DFT results

hexagonal HgO, H atom occupying an O lattice site, 16.7% H; r2SCAN+D3(BJ); lattice constant a: 3.496 Å; lattice constant c: 9.206 Å; mean distance from the doped site to its 2 nearest neighbours: 1.805 Å; change in volume per atom: -0.518 %
Ti₆BP₂ in P6̄2m; r2SCAN; lattice constant a: 6.564 Å; lattice constant c: 3.368 Å; density: 4.756 g/cm³; mean distance to the nearest neighbour: 2.463 Å; shortest distance between two atoms: 2.310 Å
GeSiO₄ in Pmmm, Cl atom occupying an O lattice site (next to 3 Ge), 1 in 32; r2SCAN; lattice constant a: 2.742 Å; lattice constant b: 6.129 Å; lattice constant c: 6.656 Å; mean distance from the doped site to its 3 nearest neighbours: 2.266 Å; change in volume per atom: 8.994 %
CrVO4-type TlPO₄, Cd atom occupying a Tl lattice site, 1 in 6; r2SCAN; lattice constant a: 5.434 Å; lattice constant b: 8.112 Å; lattice constant c: 7.128 Å; mean distance from the doped site to its 6 nearest neighbours: 2.284 Å; change in volume per atom: -0.229 %
hafnium zirconium niobium telluride HfZr₂NbTe₈ in P1̄; r2SCAN+D3(BJ); lattice constant a: 3.892 Å; lattice constant b: 6.745 Å; lattice constant c: 14.06 Å
Fe-Ni compound Fe₃Ni in P2/m; r2SCAN; lattice constant a: 2.464 Å; lattice constant b: 4.022 Å; lattice constant c: 4.719 Å; β of the conventional cell: 100.2 °
lanthanum scandium bismuth oxide LaScBi₂O₆ in R3, N atom occupying an O lattice site (site 2 of 2), 1 in 24; HSE06; lattice constant a: 6.005 Å; lattice constant c: 15.31 Å; mean distance from the doped site to its 4 nearest neighbours: 2.373 Å; change in volume per atom: 1.093 %
Ca-Au-Ga compound Ca₄AuGa₃ in Pmm2, In atom occupying an Au lattice site, 1 in 4; r2SCAN; lattice constant a: 4.177 Å; lattice constant b: 4.409 Å; lattice constant c: 11.37 Å; mean distance from the doped site to its 2 nearest neighbours: 2.763 Å; change in volume per atom: 1.294 %
iridium palladium silicide IrPdSi in F4̄3m; r2SCAN; lattice constant a: 5.627 Å
In6N2P3As in Cm; r2SCAN; lattice constant a: 6.869 Å; lattice constant b: 11.95 Å; lattice constant c: 6.889 Å
zircon-type LuVO4 in I41/amd, Au substituting for V, 1 in 8; HSE06; lattice constant a: 7.026 Å; lattice constant c: 6.309 Å; mean distance from the doped site to its 4 nearest neighbours: 1.890 Å; change in volume per atom: 1.298 %
Sr-Al compound Sr₅Al₆ in P6̄m2, Ba atom occupying a Sr lattice site (14-fold site), 1 in 20; r2SCAN; lattice constant a: 5.872 Å; lattice constant c: 10.76 Å; mean distance from the doped site to its 14 nearest neighbours: 3.574 Å; change in volume per atom: 0.669 %
yttrium bismuth oxide YBiO₃ in C2/c; r2SCAN; lattice constant a: 10.43 Å; lattice constant b: 6.216 Å; lattice constant c: 10.65 Å
Si₅CGe₄ in I4̄, B atom occupying a Si lattice site (next to 1 C), 1 in 15; r2SCAN; lattice constant a: 8.276 Å; lattice constant c: 5.255 Å; mean distance from the doped site to its nearest neighbour: 1.677 Å; change in volume per atom: -2.537 %
Ag3SO4F in P-43m, Cd substituting for Ag, 1 in 12; r2SCAN; lattice constant a: 5.008 Å; mean distance from the doped site to its 6 nearest neighbours: 2.324 Å; change in volume per atom: 0.794 %
magnesium nickel oxide Mg₇NiO₈ in P4/mmm, Cu atom occupying a Mg lattice site (site 3 of 4), 1 in 28; r2SCAN (remark: doubtful); lattice constant a: 4.210 Å; lattice constant c: 8.361 Å; mean distance from the doped site to its 6 nearest neighbours: 2.125 Å; change in volume per atom: -0.006 %
InYGeS₄ in P2₁, Cl atom occupying a S lattice site (site 1 of 4), 1 in 16; HSE06; lattice constant a: 6.587 Å; lattice constant b: 6.736 Å; lattice constant c: 8.759 Å; mean distance from the doped site to its nearest neighbour: 2.720 Å; change in volume per atom: 1.922 %
strontium gold germanide Sr₂Au₂Ge₃ in P2₁/m; r2SCAN; lattice constant a: 4.645 Å; lattice constant b: 7.143 Å; lattice constant c: 9.987 Å
orthorhombic TiCaO₃ in Pnma, Bi atom occupying a Ca lattice site, 25% Bi; r2SCAN; lattice constant a: 5.497 Å; lattice constant b: 7.685 Å; lattice constant c: 5.395 Å; mean distance from the doped site to its 8 nearest neighbours: 2.504 Å; change in volume per atom: 2.280 %
orthorhombic CsO₄I in Pnma; HSE06; lattice constant a: 5.994 Å; lattice constant b: 6.149 Å; lattice constant c: 14.64 Å; density: 3.985 g/cm³; mean distance to the nearest neighbour: 1.991 Å; shortest distance between two atoms: 1.762 Å; vs lab value: a = 5.863, b = 6.035, c = 14.377 Å (diffraction, on the paper's own axes), density 4.26 g/cm³
Zr2N2Te in P-3m1; r2SCAN; lattice constant a: 3.697 Å; lattice constant c: 7.091 Å
Zr-Ag compound ZrAg₅ in P4/mmm; r2SCAN; lattice constant a: 2.971 Å; lattice constant c: 12.28 Å; density: 9.658 g/cm³; mean distance to the nearest neighbour: 2.896 Å; shortest distance between two atoms: 2.875 Å
palladium cadmium phosphide Pd₅CdP in P4/mmm; r2SCAN; lattice constant a: 3.935 Å; lattice constant c: 6.996 Å
TlRuOCl₄, Te atom occupying a Cl lattice site in a sheet, 1 in 16; PBEsol; lattice constant a: 3.644 Å; lattice constant b: 7.036 Å; height between the outermost atoms: 3.804 Å; mean distance from the doped site to its nearest neighbour: 2.591 Å; change in area per atom: -0.330 %
niobium molybdenum arsenide NbMoAs₄ in P2/m; r2SCAN; lattice constant a: 7.783 Å; lattice constant b: 3.375 Å; lattice constant c: 8.672 Å; density: 7.684 g/cm³; mean distance to the nearest neighbour: 2.581 Å; β of the conventional cell: 112.1 °
WSi₄C₅ in R3m, Ga atom occupying a Si lattice site (site 4 of 4), 1 in 16; r2SCAN; lattice constant a: 3.109 Å; lattice constant c: 39.35 Å; mean distance from the doped site to its 4 nearest neighbours: 2.012 Å; change in volume per atom: 1.007 %
TiHf₃Se₄Te₄ in P3m1, Sc atom occupying a Hf lattice site (next to 3 Se and 3 Te), 1 in 9; r2SCAN+D3(BJ); lattice constant a: 3.801 Å; lattice constant c: 25.91 Å; mean distance from the doped site to its 6 nearest neighbours: 2.787 Å; change in volume per atom: -0.126 %
niobium selenide NbSe₄ in P4/mcc; PBEsol; lattice constant a: 5.877 Å; lattice constant c: 6.365 Å; density: 6.176 g/cm³; mean distance to the nearest neighbour: 2.552 Å; shortest distance between two atoms: 2.524 Å
Mo-Cr compound MoCr₂ in Fd3̄m, vanadium atom occupying a Cr lattice site, 1 in 16; r2SCAN; lattice constant a: 6.773 Å; mean distance from the doped site to its 6 nearest neighbours: 2.446 Å; change in volume per atom: 0.693 %
strontium tin oxide Sr₃Sn₂O₇ in Cmcm, K atom occupying a Sr lattice site (5-fold site), 1 in 12; r2SCAN; lattice constant a: 20.54 Å; lattice constant b: 5.800 Å; lattice constant c: 5.741 Å; mean distance from the doped site to its 5 nearest neighbours: 2.780 Å; change in volume per atom: 0.376 %
Nb₂V₂C₃Si in P3m1, Ta atom occupying a vanadium lattice site (site 3 of 4), 25% Ta; r2SCAN; lattice constant a: 3.105 Å; lattice constant c: 22.34 Å; mean distance from the doped site to its 6 nearest neighbours: 2.209 Å; change in volume per atom: 2.584 %
zinc nitride ZnN₆ in C2; HSE06; lattice constant a: 11.17 Å; lattice constant b: 5.781 Å; lattice constant c: 7.280 Å; β of the conventional cell: 116.2 °